PdPtCuGa [I-4m2] was studied in DFT (r2SCAN), where its calculated band gap E_g equals 0.00 eV.
cesium cadmium triiodide [No. 194] was studied in DFT (PBE), where its enthalpy of formation equals -0.99 eV per atom.
Measurements on MoNi4 (I4/m) find a volume of 11.66 Å³/atom (diffraction). MoNi4 [No. 87] was studied in DFT (PBE), where its cell volume per atom equals 11.7 A^3/atom.
As measured, TiO2 (anatase, I41/amd) has a band gap of 3.28 eV (commercial powder, 9 m2/g). Within DFT (PBE), titanium dioxide [No. 62] is found to have a calculated band gap E_g of 2.95 eV.
KCaCl3 [Cmcm] was studied in hybrid DFT (HSE06), where its calculated band gap E_g equals 6.84 eV.
Within DFT (r2SCAN), Ce3O8Pu [No. 65] is found to have a D_calc of 8.23 g/cm^3, an energy relative to competing phases of 2 meV per atom and a crystal binding energy relative to isolated atoms of 6.84 eV per atom.
Sb2SeTe3 [No. 2] was studied in r²SCAN+rVV10, where its net magnetization equals 0.00 μB/atom.
CF2NSc3 [No. 160] was studied in hybrid DFT (HSE06), where its calculated smallest direct band-gap energy E_g,dir equals 1.57 eV.
Within DFT (r2SCAN), iron oxyhydroxide [No. 1] is found to have a net magnetization of 0.75 μB/atom.
Co3Sn4Ta4 [No. 215] (no spin) was studied in DFT (r2SCAN), where its enthalpy of formation equals -0.06 eV per atom.
In experiments on SrIBr (Pnma), the optical gap is 5.7 eV (78 K). strontium bromide iodide [No. 62] was studied in hybrid DFT (HSE06), where its calculated smallest direct band-gap energy E_g,dir equals 4.96 eV.
Co5CuSn3Zr3 [No. 156] was studied in DFT (r2SCAN), where its maximum local magnetic moment equals 1.40 μB, its μ_0M equals 0.00 T, its magnitude of the spin polarisation P at the Fermi energy equals 0.0 % and its energy change from FM to the most stable non-FM ordering equals -21 meV per magnetic atom.
Pb2Bi2Se5 [P-3m1] was studied in r²SCAN+rVV10, where its D_calc equals 7.82 g/cm^3, its energy relative to competing phases equals 3 meV per atom and its crystal binding energy relative to isolated atoms equals 3.29 eV per atom.
Fe2IrSi [No. 129] was studied in DFT (r2SCAN), where its energy relative to competing phases equals -22 meV per atom and its Fermi-level density of states equals 0.25 per eV per atom.
BiMn2Sb [No. 164] was studied in DFT (r2SCAN), where its cell volume per atom equals 22.8 A^3/atom.
Within r²SCAN+rVV10, Cs3SSe2 [No. 189] is found to have a cell volume per atom of 41.7 A^3/atom.